DFT results

DFT (PBE) gives Ce3CuZn2Al3 intermetallic (P-62m, no. 189) a net magnetic moment of 0.00 μB per atom. r2SCAN+rVV10 gives cadmium gallium aluminum telluride (CdGaAlTe4) (Pc, no. 7) a formation energy of -0.49 eV per atom. DFT (PBE) gives rubidium lutetium chloride (Rb3LuCl6) (Fm-3m, no. 225) a net magnetic moment of 0.00 μB per atom. r2SCAN meta-GGA predicts that lithium cerium carbide (Li8CeC) (I4/mmm, no. 139) has a net magnetic moment of 0.00 μB per atom. r2SCAN+rVV10 predicts that Hg2ReO4(OH) (P-1) has a calculated band gap of 2.75 eV. r2SCAN meta-GGA gives La2Fe3Co2Ni12 (R-3m) a density of 8.42 g/cm³, a cohesive energy of 4.73 eV/atom and a states at Fermi level of 0.668 per eV per atom. r2SCAN meta-GGA predicts that Cs2PtSn intermetallic (Cmcm, no. 63) (spin polarization neglected) has a formation energy of -0.25 eV per atom. Measurements on KTlCl4 (I41/a) find a volume of 30.33 Å³/atom (diffraction). r2SCAN+rVV10 gives potassium thallium chloride (KTlCl4) (I4_1/a, no. 88) a volume of 29.5 Å³ per atom.